## monoclinic GeHfO8Sn2 in Pm
HSE06 results
calculated smallest direct gap: 3.838 eV

## cubic LiTl2InF6 (lithium thallium indium fluoride) in Fm-3m, +2% uniaxial strain along [001], other dimensions held
vdW-DF2 results
calculated smallest direct gap: 3.947 eV

## Dion–Jacobson Ca2Nb3O10Rb
HSE06@PBE results
calculated smallest direct gap: 4.051 eV

## 1T-HfSe2 in P-3m1, +1.5% shear strain between [11-20] and [0001]
GW (G0W0 from PBE) results
calculated smallest direct gap: 2.101 eV
lab value: unstrained HfSe2 (1T, P-3m1): smallest direct gap = 2.02 eV (reflectivity)